Formula & Symmetry & System & Method & Remark & Result & experiment \\
\hline
Na1 O2 Rb5 Te1 & P4/mmm & - & GGA-PBEsol & - & bulk modulus 19 GPa & - \\
MnCo & Pm-3m & +3.6% biaxial strain in the (110) plane, other dimensions held & r2SCAN meta-GGA & without LO-TO splitting & highest zone-center phonon frequency 261 cm⁻¹ & - \\
Ce1 Hg1 & Pm-3m & - & HISS & - & net magnetic moment 0.7 μB per atom & - \\
Ir1 Pt2 W3 & P4/mmm & - & SCAN & doubtful: the average over energy may be far from the value at the Fermi level itself, and can even change the other way & density of states within about 0.2 eV of the Fermi level 0.622 states/eV per atom & - \\
Br6 Na2 Zr1 & Fm-3m & - & DFT-LDA & doubtful: it includes the strain energy of another functional's geometry & formation energy -1.6 eV per atom & - \\
bismuth triselenide (Bi2Se3) & P21/m & - & PET-OMAD-S (machine-learned potential) & - & shear modulus (Hill average) 12.32 GPa; Young's modulus (Hill average) 32.03 GPa; Poisson's ratio (Hill average) 0.299; longitudinal speed of sound in a polycrystal 2.449 km/s; transverse speed of sound in a polycrystal 1.310 km/s; elastic Debye temperature 139.8 K & Bi2Se3 (R-3m): Young's modulus = 110.2 GPa (Se-deficient, Bi-rich, c-axis-oriented film on InP(111), nanoindentation), Debye temperature = 182 K \\
antiperovskite tetramanganese nitride & Pm-3m & +0.5% uniaxial deformation along [001] & r2SCAN meta-GGA & - & volume 13 Å³ per atom & unstrained Mn4N (Pm-3m): volume = 11.57 Å³/atom (diffraction) \\
Nb2 Ni1 Os1 Sn2 & I-42d & - & r2SCAN meta-GGA & - & formation energy -0.3 eV per atom & - \\
SrGaAlTe2S2 & Pnc2 & - & WC & - & volume 27 Å³ per atom & - \\
chromium mononitride (CrN) & P-6m2 & - & GGA-PBEsol & - & elastic Debye temperature 1003 K & - \\
Ge4 Pb3 Sn5 & P3m1 & - & GGA-PBEsol & - & bulk modulus 43 GPa & - \\
Ni3 Sn1 & I4/mmm & - & GGA-PBEsol & - & density of states within about 0.2 eV of the Fermi level 0.642 states/eV per atom; mean Fermi velocity 3.957 10⁵ m/s & - \\
S3 Te1 Zn4 & Amm2 & - & r2SCAN meta-GGA & - & density 4.641 g/cm³; mean distance to the nearest neighbour 2.374 Å; lattice constant a 3.949 Å; lattice constant b 7.898 Å; lattice constant c 11.13 Å; mean distance from the Zn site to its 4 nearest neighbours 2.419 Å & - \\
Ag1 Na2 P1 & Cmcm & - & GGA-PBEsol & without LO-TO splitting & highest zone-center phonon frequency 322 cm⁻¹ & - \\
lithium metaborate (LiBO2) & C2/c & - & DFT-LDA & doubtful: it includes the strain energy of another functional's geometry & formation energy -2.6 eV per atom & LiBO2 (P21/c): formation enthalpy = -1019.2 kJ/mol (298.15 K) \\
Ag2 Al1 Ga1 O4 & Pmma & - & r²SCAN+D3(BJ)-ATM & - & volume 11 Å³ per atom & - \\
MgCd3ZnTe5 & R3m & - & r2SCAN meta-GGA & - & formation energy -0.7 eV per atom & - \\
Hf2 Nb1 Se2 Te4 & P3m1 & +0.5% uniaxial deformation along [11-20] & HSE06+D3(BJ) & - & density of states within about 0.2 eV of the Fermi level 0.331 states/eV per atom; energy relative to the unstrained cell 0.181 meV/atom; uniaxial stress, positive in tension 0.457 GPa & - \\
Cu4 Mo1 & I4/mmm & - & GGA-PBEsol & - & resistivity times mean free path, ρλ (along c) 17.11 10⁻¹⁶ Ω m² & - \\
Cu1 Rb1 Te1 & P-6m2 & - & GGA-PBEsol & - & elastic Debye temperature 207.4 K & - \\
Cu2 Mg1 Y1 & Fm-3m & - & HISS & - & density of states within about 0.2 eV of the Fermi level 0.715 states/eV per atom; mean Fermi velocity 5.523 10⁵ m/s & - \\
Mg2PdAl & P63/mmc & - & r²SCAN+SOC & - & density of states within about 0.2 eV of the Fermi level 0.301 states/eV per atom & - \\
In1 N1 Zr2 & P63/mmc & - & DFT-LDA & without LO-TO splitting & highest zone-center phonon frequency 543 cm⁻¹ & - \\
Rh1 Ru3 & Pmm2 & - & r²SCAN+rVV10 & - & density of states within about 0.2 eV of the Fermi level 0.847 states/eV per atom; mean Fermi velocity 5.318 10⁵ m/s; Drude plasma energy (mean over directions) 7.597 eV; resistivity times mean free path, ρλ (mean over directions) 5.339 10⁻¹⁶ Ω m² & - \\